Compound; Space group; Case; Method; Remark; Result; lab value
Nb3Al3Si2C4; P-3m1; -; r2SCAN+SOC; -; average DOS within approximately ±0.4 eV of the Fermi level 0.304 states/eV per atom; -
Sr2TaO4; I4/mmm; at 2 gigapascals; HSE; -; average DOS within approximately ±0.2 eV of the Fermi level 0.248 states/eV per atom; -
Al4NPAs2; P-42m; -; HSE; -; theoretical electronic band gap 0.60 eV; -
alpha-ZnP2; -; -; AM05+U; -; theoretical electronic band gap 1.37 eV; band gap 2.22 eV (4.2 K, indirect absorption edge)
Ni3Ge; P63/mmc; uniaxially strained by -2.4% along [1-100]; PET-OMat-S (machine-learned potential); without LO-TO splitting; top zone-centre optical mode 302 cm^-1; -
Sc2Rh6B; Fm-3m; on the lattice of Ti2Rh6B; r²SCAN; -; average DOS within approximately ±0.2 eV of the Fermi level 0.547 states/eV per atom; -
BaRh2GaAs; I4mm; +1% (100) biaxial strain; LAK; -; average DOS within approximately ±0.2 eV of the Fermi level 0.256 states/eV per atom; -
NbCu3; I4/mmm; -; GGA-PBEsol; -; ΔEf 0.08 eV per atom; -
Al3InO4Cl4; Fmm2; -; SevenNet-0+D3(BJ) (machine-learned potential); -; "G_VRH 26.55 GPa; Young's modulus (Voigt–Reuss–Hill average) 65.16 GPa; maximum phonon frequency at Γ (simulation cell) 758.8 cm^-1; energy of mixing ΔE_mix (reference states: InOCl and AlOCl, both in space group Pmmn) 30.04 meV per atom; ν_VRH 0.227"; -
Na2AgAuSe2; P-6m2; -; r²SCAN; -; average DOS within approximately ±0.2 eV of the Fermi level 0.031 states/eV per atom; -
NbVFe; Imma; -; r²SCAN; -; "a-axis length 4.897 Å; b 5.061 Å; c 6.652 Å; calculated density 8.044 g/cm3; mean NN distance 2.541 Å; shortest Nb–X distance (X in the first shell) 2.778 Å"; -
Sc2TeSe; P63/mmc; -; r²SCAN; -; volume 22.6 Å^3/atom; -